DFT results

We ran r2SCAN meta-GGA on Ag3Rh3Ir6Al4 (Cm) (at 8 GPa) and found that its unit cell dimension a is 10.66 Å, its unit cell dimension b is 7.926 Å, its cell length c is 7.147 Å, its density is 13.97 g/cc, its mean distance to the closest neighbouring atom is 2.545 Å and its d_min(Al–first shell) is 2.466 Å.
We ran GGA-PBEsol on Ti7In4 (R-3m) (+1% uniaxial deformation along [0001]) and found that its unit cell dimension a is 5.630 Å, its cell length c is 22.47 Å, its density is 6.414 g/cc, its mean distance to the closest neighbouring atom is 2.788 Å, its d_min(Ti–first shell) is 2.697 Å and its longest Ti bond length in the first coordination shell is 3.050 Å.
When Hf3Ta2N5 (C2/m) (biaxially strained by +2.4% in the (001) plane) is calculated with r2SCAN meta-GGA, the unit cell dimension a is 10.85 Å, the unit cell dimension b is 3.231 Å, the cell length c is 7.591 Å, the density is 13.91 g/cc, the mean distance to the closest neighbouring atom is 2.208 Å and the d_min(Ta–first shell) is 2.213 Å.
When SnGe3O6 (R3) is calculated with r²SCAN+rVV10, the unit cell dimension a is 5.042 Å, the cell length c is 19.30 Å, the density is 5.070 g/cc and the mean distance to the closest neighbouring atom is 1.936 Å.
We ran GGA-PBEsol on FeIrNi6 (P4/mmm) and found that its unit cell dimension a is 5.007 Å, its cell length c is 3.530 Å, its density is 11.27 g/cc and its mean distance to the closest neighbouring atom is 2.478 Å.
When Sc2CrNi9 (P4/mmm) (+1% uniaxial deformation along [001]) is calculated with GGA-PBEsol, the unit cell dimension a is 3.578 Å, the cell length c is 10.93 Å, the density is 7.955 g/cc, the mean distance to the closest neighbouring atom is 2.483 Å, the d_min(Ni–first shell) is 2.435 Å and the longest Ni bond length in the first coordination shell is 2.658 Å.
We ran r2SCAN meta-GGA on Ni9Al2Si (P4/mmm) (P = 6 GPa) and found that its unit cell dimension a is 3.474 Å, its cell length c is 10.41 Å, its density is 8.064 g/cc, its mean distance to the closest neighbouring atom is 2.435 Å, its d_min(Al–first shell) is 2.456 Å and its longest Al bond length in the first coordination shell is 2.489 Å.
We ran r2SCAN meta-GGA on Zr2IrNi3Si4 (P-4m2) (-0.5% biaxial strain in the (001) plane) and found that its unit cell dimension a is 3.826 Å, its cell length c is 9.512 Å, its density is 7.906 g/cc, its mean distance to the closest neighbouring atom is 2.384 Å, its d_min(Zr–first shell) is 2.918 Å and its longest Zr bond length in the first coordination shell is 3.476 Å.
We ran r2SCAN meta-GGA on PdCuAsO (P4/nmm) (biaxially strained by -0.75% in the (001) plane) and found that its unit cell dimension a is 3.888 Å, its cell length c is 8.680 Å, its density is 6.603 g/cc, its mean distance to the closest neighbouring atom is 2.222 Å, its d_min(O–first shell) is 1.972 Å and its longest O bond length in the first coordination shell is 1.972 Å.
We ran r2SCAN meta-GGA on Hf2ZrTiO8 (P-42m) and found that its unit cell dimension a is 5.039 Å, its cell length c is 5.062 Å, its density is 8.063 g/cc and its mean distance to the closest neighbouring atom is 1.992 Å.
Measurements on Pb3Si2O7 (R-3c) find a = 10.126, c = 38.678 Å (diffraction) and a density of 6.707 g/cm³ (barysilite). When barysilite-type Pb3Si2O7 is calculated with GGA-PBEsol, the unit cell dimension a is 10.14 Å, the cell length c is 38.62 Å, the density is 6.870 g/cc and the mean distance to the closest neighbouring atom is 1.806 Å.
When ZrTi2Se6 (C2/m) (biaxially strained by -2% in the (001) plane) is calculated with r²SCAN+D3(BJ), the unit cell dimension a is 15.90 Å, the unit cell dimension b is 3.558 Å, the cell length c is 7.749 Å, the density is 5.210 g/cc, the mean distance to the closest neighbouring atom is 2.563 Å and the d_min(Se–first shell) is 2.533 Å.